First-principles data

- monoclinic GaAl4P2Sb3 in Cm, (010) facet, t_film = 6.2 Å: HSE06 hybrid DFT ionization potential 5.5 eV
- monoclinic ZrSn3Se8 in P2/m: MS1 (remark: doubtful: it includes the strain energy of another functional's geometry) energy of formation -0.6 eV per atom
- cubic Ir2ZnAl in Fm-3m: HISS+SOC calculated band gap 0.0 eV
- tetragonal In2SiS in P-4m2: DFT-LDA bulk modulus 57 GPa
- hexagonal CaP in P-62m: PET-OMat-S (machine-learned potential) volume 24 Å³ per atom
- monoclinic NiWO4 in P2/c, point defect Cu(Ni), substitution level 1/4: PBE0-1/3 (remark: doubtful) calculated widest gap near the Fermi level 4.435 eV, calculated gap between filled and empty levels 4.435 eV, net spin moment of the cell 5 μB, largest spin moment on one atom 1.747 μB [measured: undoped NiWO4 (wolframite, P2/c): band gap = 2.97 eV]
- Zr3V2C5 in C2/m, neutral C vacancy (next to 1 V and 5 Zr), 30-atom cell: r2SCAN meta-GGA mean outward shift of the defect site's first shell of neighbours 0.089 Å, largest shift of a host atom 0.249 Å
- orthorhombic TaWMo in Fmm2, (100) facet, t_film = 7.9 Å: r2SCAN meta-GGA surface energy 3.7 J/m²
- CdGa4O7 in C2/c, Hg substituting for Ga (site 2 of 2), 1 in 8: r2SCAN meta-GGA substitution energy 6.3 eV
- monoclinic In4Ga4Se7Te in Pm, point defect Pb(In) (site 1 of 4), 25% Pb doping: MS-PBEl calculated widest gap near the Fermi level 0.224 eV, calculated gap between filled and empty levels 0.000 eV
- orthorhombic Ir2Si in Pnma, point defect Fe(Si), substitution level 1/8: HSE06 hybrid DFT substitution energy 1.4 eV
- tetragonal VAu3 in P4/nmm, (100) facet, t_film = 6.2 Å: DFT-LDA density of states within about 0.2 eV of the Fermi level 0.661 states/eV per atom
- tetragonal Mg5Y in P4/mmm, (101) facet, t_film = 10.0 Å: TM work function 3.7 eV
- Y3C2 in R-3m, (11-20) surface, 9.0 Å film: r2SCAN meta-GGA work function 2.6 eV
- cubic Fr2KAlCl6 in Fm-3m, point defect Cs(K), substitution level 1/4: r2SCAN meta-GGA calculated widest gap near the Fermi level 5.335 eV, calculated gap between filled and empty levels 5.335 eV
- orthorhombic FeSi2 in Cmce, point defect Os(Fe) (site 2 of 2), substitution level 1/8: GW (G₀W₀@PBEsol) calculated widest gap near the Fermi level 1.050 eV, calculated gap between filled and empty levels 1.050 eV [measured: undoped FeSi2 (β, Cmce): band gap = 0.85 eV (direct, approximate)]
- Pd6Ga6AlCd2 in R-3: GGA-PBEsol energy of formation -0.5 eV per atom
- Ruddlesden-Popper Sr3Fe2O6: r2SCAN meta-GGA (remark: not the ground state) lattice constant a 3.902 Å, lattice constant c 19.95 Å
- cubic PtPdCu2 in Fm-3m, (110) facet, t_film = 4.2 Å: r2SCAN meta-GGA density of states within about 0.2 eV of the Fermi level 1.166 states/eV per atom
- CaLaSe2 in P4/mmm, K substituting for La, 12.5% K: r2SCAN meta-GGA density of states within about 0.4 eV of the Fermi level 0.309 states/eV per atom
- tetragonal Hf3ZrRh2 in P4mm: r2SCAN meta-GGA lattice constant a 3.260 Å, lattice constant c 10.59 Å
- Ca2AgSi3 in Fmmm, Sn substituting for Si (site 2 of 2), 1 in 12: r2SCAN meta-GGA density of states within about 0.4 eV of the Fermi level 0.200 states/eV per atom
- rhombohedral Ta5WTiC7 in R3m, point defect Nb(Ta) (site 5 of 5), 5% Nb doping: r2SCAN+D3(BJ)-ATM (remark: doubtful: the cells may differ in a second way, such as a distortion that only some of them made, so their differences needn't come from the stated change) density of states within about 0.4 eV of the Fermi level 0.306 states/eV per atom
- monoclinic TlPO3 in P21/c, (001) facet, t_film = 6.0 Å: N12 ionization potential 6.5 eV
- tetragonal CaRuCoSi2 in I-4m2, point defect Pt(Co), substitution level 1/5: HSE06 hybrid DFT (remark: doubtful: it includes the strain energy of another functional's geometry) substitution energy -2.1 eV
- tetragonal NiSn4 in P4/nbm: HSE06 hybrid DFT density of states within about 0.2 eV of the Fermi level 0.436 states/eV per atom
- monoclinic YCuAl2 in C2/m, point defect Ta(Y) (20-fold site), substitution level 1/9: r2SCAN+SOC (remark: doubtful: it includes the strain energy of another functional's geometry) substitution energy 2.8 eV
- hexagonal TiIr3 in P63/mmc, point defect Mo(Ti), substitution level 1/6: r2SCAN+SOC density of states within about 0.4 eV of the Fermi level 0.714 states/eV per atom
- monoclinic La2InGaO6 in P21/c: r2SCAN meta-GGA mean electron mass 0.51 electron masses
- monoclinic Sr2ScTaO6 in C2/m, point defect Ba(Sr), substitution level 1/6: r2SCANh calculated widest gap near the Fermi level 4.781 eV, calculated gap between filled and empty levels 4.781 eV
- orthorhombic Cr2B: r2SCAN+rVV10 calculated band gap 0.0 eV [measured: band gap = 0 eV (a metal, no gap)]
- Ti4CSb2, (001) thin film, ~14 Å thick, indexed on the ordered crystal's axes, outermost Ti replaced by Hf: r2SCAN meta-GGA calculated band gap 0.0 eV